compound; space group; system; measured; functional; remark; result
CaO2Sn; P4mm, tetragonal; -; -; rev-vdW-DF2; -; average volume per atom 17.5 Å3/atom
WMo3S6Se2; Pm; -0.5% uniaxial strain along [010]; -; r2SCAN+D3(BJ); -; "a-axis lattice constant 5.548 Å; length of lattice vector b 3.187 Å; c-axis lattice parameter 12.55 Å; volumetric mass density 6.152 g/cm3; average nearest-neighbour interatomic distance 2.418 Å; distance from selenium to the closest atom in its first coordination shell 2.518 Å"
ClCu2Li2N; Immm, orthorhombic; +0.5% biaxial strain in the (010) plane; -; GGA-PBE; doubtful; electron effective mass m* 0.45 m0
NiSi; Pmmn, orthorhombic; -2.25% uniaxial strain along [100], other dimensions held; unstrained NiSi (Pnma): band gap 0 eV (a metal, no gap); r²SCAN; -; calculated bandgap 0.00 eV
Al4PtRh; P4/mmm, tetragonal; +1.5% uniaxial strain along [100]; -; GGA-PBEsol; -; "D(E) averaged from about 0.2 eV below to about 0.2 eV above EF 0.417 states/eV per atom; energy relative to the unstrained structure 2.792 meV/atom; stress along the uniaxial loading direction (positive for tension) 3.417 GPa"
Ru2CuAl6; C2/m; -; -; r²SCAN; -; "distance from aluminum to the closest atom in its first coordination shell 2.553 Å; d_max from Al to its first coordination shell 3.177 Å"
α-Ga4GeO8; C2/m; -; -; GGA-PBE; -; mean distance between the Ga site and its first-shell neighbors 1.958 Å
10H-ZnS; P63mc; -; "a = 3.824, c = 31.2 Å (10-layer polytype, diffraction); ZnS (phase not stated): density 4.075 g/cm³"; GGA-PBE; -; "a-axis lattice constant 3.849 Å; c-axis lattice parameter 31.44 Å; volumetric mass density 4.011 g/cm3; average nearest-neighbour interatomic distance 2.357 Å"
Bi2GeTe4; -; free-standing 2D crystal; -; LDA; without LO-TO splitting; top zone-centre optical mode 184 cm⁻¹
Al2BiLaO6; R32, rhombohedral; -; -; HSE; -; calculated minimum direct band gap 3.990 eV
ZnO; Fm-3m; on the lattice of NiO; "unstrained ZnO (hexagonal, point group 6mm, P63mc): longitudinal speed of sound 6400 m/s, or 6.4 km/s (single crystal, extensional mode); unstrained ZnO (wurtzite, P63mc): transverse speed of sound 2945 m/s, or 2.945 km/s, Debye temperature 416 K (calorimetric, low-temperature limit)"; rigid-ion Morse (force field); -; "speed of sound (longitudinal, polycrystalline) 6.582 km s⁻¹; polycrystalline shear wave velocity 3.820 km s⁻¹; Debye temperature ΘD from the average sound velocity 602.5 K"
Ag5CrF8; R-3m, rhombohedral; -; -; PBE+U; -; largest local magnetic moment (spin contribution) 2.930 μ_B
enargite-type Cu3PS4; -; -; -; HSE; -; calculated minimum direct band gap 2.312 eV
La2Pt3Pd3; P-4m2; -2% biaxial strain in the (100) plane; -; LDA; doubtful; D(E) averaged from about 0.2 eV below to about 0.2 eV above EF 0.413 states/eV per atom
AlAsBSb; Pmc2_1, orthorhombic; Pm order with 67% unlike pairs; -; LDA; doubtful: it includes the strain energy of another functional's geometry; energy difference ΔE with respect to the Pm arrangement having 50% dissimilar-atom pairs -28.11 meV/atom
C2HfSi; P6_3mc, hexagonal; -; -; PET-OMat-S+D3(BJ) (machine-learned potential); without LO-TO splitting; top zone-centre optical mode 812 cm⁻¹
B1 HfN; -; -; bulk modulus 260 GPa; r²SCAN; -; B0 292 GPa
Ti2C; Fd-3m; +0.8% biaxial strain in the (110) plane; -; GFN1-xTB (tight binding); -; "energy relative to the unstrained structure 1.957 meV/atom; average in-plane normal stress (+ tensile, − compressive) 2.514 GPa"
Cr2GeI2Pb; -; free-standing 2D crystal; -; GGA-PBE; -; total magnetic moment per atom 1.36 Bohr magnetons per atom
ordered Ga0.5Al0.5N; P3m1, trigonal; +1% biaxial strain in the (0001) plane, other dimensions held; -; BLYP; -; "energy relative to the unstrained structure 3.013 meV/atom; average in-plane normal stress (+ tensile, − compressive) 4.263 GPa"
BrHg; P6_3mc, hexagonal; -; -; PET-OMAD-S (machine-learned potential); doubtful: it includes the strain energy of another functional's geometry; ΔE relative to I4/mmm 321.2 meV/atom
GeO6Si2; C2, monoclinic; -; -; GW (G₀W₀@PBE); -; calculated bandgap 7.75 eV
WMoSe2Te2; P21/m; +1.5% uniaxial strain along [100]; -; PBE+D3(BJ); -; average volume per atom 22.6 Å3/atom
AgSn3; P-6m2, hexagonal; -; -; MACE-MPA-0 (machine-learned potential); -; formation energy 0.07 eV per atom
WC-type TeZr; -; -; -; GGA-PBEsol; -; formation energy -1.01 eV per atom
BGaIn2N4; P3m1, trigonal; -; -; MACE-MPA-0 (machine-learned potential); -; formation energy 0.04 eV per atom
Sr2CdInBi4; I-4m2; -; -; GGA-PBE; -; formation energy -0.45 eV per atom
HFeSe2; Pnnm; -1% biaxial strain in the (001) plane; -; GGA-PBE; -; average volume per atom 14.1 Å3/atom
HfN3TiZr; Imm2, orthorhombic; +1.6% uniaxial strain along [100]; -; r2SCAN+rVV10; -; calculated bandgap 0.00 eV
Ga3AlAs4; P3m1; +3.6% uniaxial strain along [0001]; -; r²SCAN; -; lowest zone-centre optic mode frequency (negative when imaginary) 56.53 cm⁻¹
AlTi; P-6m2, hexagonal; -0.8% biaxial strain in the (11-20) plane; -; r²SCAN; -; average volume per atom 16.4 Å3/atom
ClNZn2; P3m1, trigonal; -; -; PBE+D3(BJ); -; average volume per atom 16.5 Å3/atom